Calculated properties

[PW91] Al3Ni2, (0001) film, about 10 Å thick, with In for the outermost Al: work function φ = 3.73 eV
[PBE] Ga2AlAs3 (gallium aluminum arsenide) [P1], neutral missing Al atom (V_{Al}) (site 1 of 2), 24-atom supercell, referenced to the pure elements (remark: doubtful): energy of formation = 3.46 eV
[PBEsol] SiC [I4/mmm], neutral Si vacancy, under +2% of biaxial strain in the (001) plane, 32-atom cell, Si-rich: energy of formation = 2.46 eV
[PBE+D3(BJ)] ordered NbWS2.5Te1.5 [Cm]: average distance d_avg from W to the 3 nearest atoms = 2.409 Å, average distance d_avg from Nb to the 3 nearest atoms = 2.433 Å
[PBEsol] ScAl3O6 (scandium aluminum oxide) [R3], substitutional N impurity at the O site (N_{O}) (site 1 of 2), site fraction 1/24: substitution energy E_sub = 5.37 eV
[PBE] CoNi3Si4 (cobalt nickel silicide) [P21/m], (100) face, 7.7 Å slab: electronic DOS in a window of about ±0.2 eV centered on the Fermi energy = 0.477 states/eV per atom
[PET-OMat-S (machine-learned potential)] GeHf5N8 [Pm], neutral missing Hf atom (V_{Hf}) (site 3 of 5), 28-atom supercell, referenced to the pure elements: energy of formation = 9.26 eV
[PBE] iron, slab model of the (001) surface, ≈8 Å thick, Fe → Ni substitution at the outermost Fe sites (remark: doubtful: the cells may be in different spin or electronic states, so their differences needn't come from the stated change): work function φ = 4.59 eV
[PBEsol] Ru2GaAl [P4/mmm]: electronic DOS in a window of about ±0.4 eV centered on the Fermi energy = 0.752 states/eV per atom
[rev-vdW-DF2] NbWS3Se [P3m1], neutral missing Nb atom (V_{Nb}), 24-atom supercell, referenced to the pure elements: energy of formation = 5.65 eV
[PBEsol] intermetallic Pt6GaSn [P4/mmm]: electronic DOS in a window of about ±0.4 eV centered on the Fermi energy = 0.440 states/eV per atom
[LDA] ordered HgS0.5Te0.5(11-20) slab [R3m], 4.3 Å slab: surface energy σ = 0.21 J/m²
[PBEsol] Nb2CO2Se(100) slab [P21], 16.3 Å slab: surface energy σ = 0.42 J/m²
[PBE] AlIn2Ga3P6 (aluminum indium gallium phosphide) [Cm]: calculated E_gap = 0.60 eV
[PBE] ZnHfSb2 (zinc hafnium antimonide) [R3m]: lattice parameter a = 4.519 Å, cell parameter along the c axis = 21.83 Å
[rev-vdW-DF2] Ge2SbAuTe5 [P3m1]: lattice parameter a = 4.226 Å, cell parameter along the c axis = 16.06 Å
[HSE06@PBE] YNbO4 [P2/c], (001) surface, 10.5 Å film: calculated E_gap = 5.56 eV; vs experiment: bulk YNbO4 (monoclinic fergusonite, C2/c): band gap = 4.56 eV (powder, 300 K, diffuse reflectance)
[WC] Si6GeC5 [P31m], neutral missing Si atom (V_{Si}) (site 1 of 3), simulation box of 36 atoms: calculated largest spacing between adjacent energy levels near the Fermi level = 0.728 eV, calculated electronic gap between occupied and empty levels = 0.025 eV
[HSE06@PBE] Al7P3SbAs3 [P1]: calculated E_gap = 2.00 eV
[PBEsol] MoAlSi [P3212], (0001) surface, 8.8 Å film: work function φ = 4.14 eV
[LDA] InAlO3 (indium aluminum oxide) [C2/m]: mean atomic volume = 11.6 A^3/atom
[PBE] ordered Zr0.2Ti0.8N [Immm], substitutional Bi impurity at the Ti site (Bi_{Ti}) (site 1 of 2), x_Bi = 25%: electronic DOS in a window of about ±0.4 eV centered on the Fermi energy = 0.398 states/eV per atom
[MACE-MPA-0 (machine-learned potential)] AlGa2B3N3P3 [P31m]: bulk modulus K = 111 GPa
[LDA] zinc-blende gallium nitride(110) slab [F-43m], 6.4 Å slab: electron affinity χ = 4.63 eV; vs experiment: GaN (P63mc): electron affinity = 4.1 eV (n-type)